Simulation summary

monoclinic In4TeS3 (C2/m), Cm ordering, 50% unlike pairs by DFT-PBEsol (remark: doubtful: it relaxed to a cell whose proportions differ from the given one's by over 8%) → m_h* (harmonic average over directions) 0.350 m0, total-energy difference E − E(ordered Pm) -0.990 meV atom⁻¹
triclinic C10H14MgN4O8 (P-1), biaxial ε_∥ = -0.75%, (001) plane by r2SCAN+D3(BJ) → V/N 9.0 Å^3/atom [measured: unstrained C10H14MgN4O8 (P-1): volume = 9.69 Å³/atom (293 K, diffraction)]
tetragonal CsMg2Cd2As3 (P4mm) by DFT (r2SCAN) → average electron effective mass 0.28 m0
RbKMnF6 (F-43m), spins parallel by hybrid DFT (HSE06) → computed electronic band gap 5.65 eV
tetragonal ZnY2Pd3 (P4/mmm), biaxial ε_∥ = +1%, (001) plane by DFT (r2SCAN) → computed electronic band gap 0.00 eV
cubic RhFe7 (Fm-3m) by DFT-PBEsol (remark: doubtful) → N(E) within ~0.2 eV of E_F 1.510 states/eV per atom, spin polarization near the Fermi level -9.75 %
trigonal Cd3Hg3S2Te4 (P3m1) by PET-MAD-S 1.6 (machine-learned potential) → formation energy from the elements -0.40 eV/atom
Mn2Pd3Ge (P-3m1), at 6 GPa by hybrid DFT (HSE06) → net spin moment 1.52 μB/atom
BaMn2F6 (P-31m) by DFT-PBEsol → net spin moment 1.11 μB/atom
tetragonal Ti4N5 (I4/m) by MVS → N(E) within ~0.2 eV of E_F 0.229 states/eV per atom
trigonal Rh3Zn2Bi (P-3m1) by PBEsol+SOC → N(E) within ~0.2 eV of E_F 0.515 states/eV per atom
CuMgAlSe3 (Cm) by hybrid DFT (HSE06) → computed lowest direct bandgap 1.947 eV
CaAu4Sn (F-43m) by PET-OMat-S (machine-learned potential) → speed of sound (longitudinal, polycrystalline) 2.909 km s⁻¹, polycrystalline shear wave velocity 1.169 km s⁻¹, elastic-constant Debye temperature T_D 142.1 K
monoclinic IrNi3Ge2Si2 (Pm) by PET-OMat-S (machine-learned potential) → VRH shear modulus G 64.55 GPa, E_VRH 170.4 GPa, polycrystalline Poisson's ratio ν (Hill average) 0.320, speed of sound (longitudinal, polycrystalline) 5.287 km s⁻¹, polycrystalline shear wave velocity 2.722 km s⁻¹, elastic-constant Debye temperature T_D 380.4 K
InGa2 (I4/mmm), +3% biaxial strain in the (001) plane by DFT (r2SCAN) (remark: doubtful: the k-mesh, or the interpolation on it, may be too coarse) → cell parameter along the c axis 10.69 Å, calculated density 6.509 g/cc, mean distance to the closest neighbouring atom 2.949 Å, shortest Ga–neighbor distance in the first coordination shell 2.850 Å, first-shell Ga bond distance (max.) 3.483 Å, out-of-plane strain normal to (001) -2.567 %
rhombohedral Al7PAs2Sb4 (R3m), at p = 2 GPa by r2SCAN0 → computed electronic band gap 2.04 eV
monoclinic Co2Pt5Ni3 (C2/m), biaxial ε_∥ = +1.6%, (001) plane by DFT-PBEsol → cell parameter a 8.276 Å, cell parameter along the b axis 3.841 Å, cell parameter along the c axis 8.251 Å, calculated density 16.08 g/cc, mean distance to the closest neighbouring atom 2.586 Å, shortest Pt–neighbor distance in the first coordination shell 2.583 Å
monoclinic SiH4 (C2/c), at p = 2 GPa by rev-vdW-DF2 (remark: doubtful: two programs disagree under rev-vdW-DF2) → V/N 10.0 Å^3/atom
tetragonal Ti4N2O5 (I4cm), with the lattice vectors of Zr4N2O5 by hybrid DFT (HSE06) → lowest zone-center optical phonon frequency (negative if imaginary) -97.25 cm⁻¹
Rb2CoF6 (Fm-3m), -3.6% uniaxial strain along [001] by r2SCAN+rVV10 → largest atomic spin magnetic moment 3.462 Bohr magnetons, total energy per atom referenced to zero strain 1.467 meV atom⁻¹, uniaxial tensile stress (negative in compression) -0.773 GPa
tetragonal Eu2Zn7Al (P-4m2) by hybrid DFT (HSE06) → largest atomic spin magnetic moment 6.998 Bohr magnetons
RuRh4Ni (Amm2) by DFT-PBEsol → formation energy from the elements 0.05 eV/atom
CdBH5 (C2/c), -0.5% biaxial strain in the (001) plane by SOGGA → V/N 9.4 Å^3/atom
tetragonal LuIrSi3 (I4mm) by PBEsol+SOC → N(E) within ~0.2 eV of E_F 0.267 states/eV per atom